Simulation summary

Compound; Symmetry; Case; Method; Remark; Result; experiment
In4GaAs3Sb2; R3m; -; PBEsol; -; formation energy -0.11 eV/atom; -
CoPtCu12; R-3; -; HSE12s; not the ground state; calculated band gap 0.00 eV; -
Nb2TiVO8; Imm2; S_{O} defect (site 1 of 4), 1 in 24; r2SCAN+rVV10; -; "density of states within about 0.4 eV of the Fermi level 0.283 states/eV per atom; spin polarisation near the Fermi level 65.19 %; net spin moment of the cell 8.987 μB; largest spin moment on one atom 1.922 μB"; -
TaCuZn2; -; thin (110)-oriented layer, about 8 Å thick, with Ni for the outermost Cu; WC; -; work function 3.87 eV; -
AgGaSSe; I212121; Sb substituting for Se, 10% Sb; r2SCANh; doubtful; calculated widest gap near the Fermi level 0.848 eV; AgGaSSe (alloy, I-42d): band gap = 2.33 eV (nanostructure, UV-vis absorption edge extrapolation)
PdNiSn4; P4/mmm; (101)-oriented surface, 3.7 Å film; r2SCAN; doubtful; density of states within about 0.2 eV of the Fermi level 0.634 states/eV per atom; -
Co7Ge2Si2; P-6m2; neutral Ge interstitial, 33-atom cell, from the pure elements; r2SCAN; -; formation energy -0.18 eV; -
Ni2Cu2Al3; R3m; -; PBEsol; -; volume 12.6 Å³/atom; -